zircon-type ScVO4 (I41/amd): calculated and measured properties

Lattice constant a: measured: 6.779 Å (zircon, 300 K, neutron powder diffraction) | calculated: hybrid DFT (HSE06) 6.787 Å; DFT (r2SCAN) 6.798 Å; DFT (PBEsol) 6.77 Å
Thermal expansion at 300 K: measured: 4.05 10⁻⁶/K (zircon, along a, 293 to 1473 K, high-temperature XRD) | calculated: DFT (r2SCAN) 5.276 10⁻⁶/K; PET-OMAD-S (machine-learned potential) 5.708 10⁻⁶/K; DFT (PBEsol) 5.458 10⁻⁶/K
Bulk modulus: measured: 178 GPa (zircon, 300 K, high-pressure powder XRD) | calculated: r2SCAN+U 165 GPa; r2SCAN+rVV10 169 GPa; PET-MAD-S 1.6 (machine-learned potential) 154.3 GPa; PET-OMAD-S (machine-learned potential) 152.4 GPa; the RPA on the bulk modulus (on r2SCAN's orbitals) 167 GPa; DFT (PBEsol) 161.1 GPa; DFT (r2SCAN) 165 GPa; hybrid DFT (HSE06) 163.8 GPa
Lattice constant c: measured: 6.135 Å (zircon, 300 K, neutron powder diffraction) | calculated: DFT (PBEsol) 6.074 Å; hybrid DFT (HSE06) 6.109 Å; DFT (r2SCAN) 6.132 Å
Volume: measured: 11.72 Å³/atom (diffraction); 11.79 Å³/atom (296 K, diffraction) | calculated: hybrid DFT (HSE06) 11.72 Å³/atom; PET-MAD-S 1.6 (machine-learned potential) 11.76 Å³/atom; PET-OMat-S (machine-learned potential) 12.19 Å³/atom; optB88-vdW 11.92 Å³/atom; GAM 12.16 Å³/atom; DFT (PBEsol) 11.61 Å³/atom; DFT-LDA 11.16 Å³/atom; DFT (r2SCAN) 11.72 Å³/atom; CHGNet 0.3.0 (machine-learned potential) 12.2 Å³/atom; r2SCAN+rVV10 11.63 Å³/atom; r2SCAN+D3(BJ)-ATM 11.65 Å³/atom; HSE06+D3 11.43 Å³/atom; DFT (PBE) 12 Å³/atom; PET-OMAD-S (machine-learned potential) 11.61 Å³/atom
Density: measured: 3600 kg/m³, or 3.6 g/cm³ | calculated: r2SCAN+rVV10 3.81 g/cm³; HSE06+D3 3.87 g/cm³; DFT (PBE) 3.69 g/cm³; r2SCAN+U 3.77 g/cm³; DFT (r2SCAN) 3.78 g/cm³; r2SCANh 3.8 g/cm³; DFT (PBEsol) 3.815 g/cm³; hybrid DFT (HSE06) 3.774 g/cm³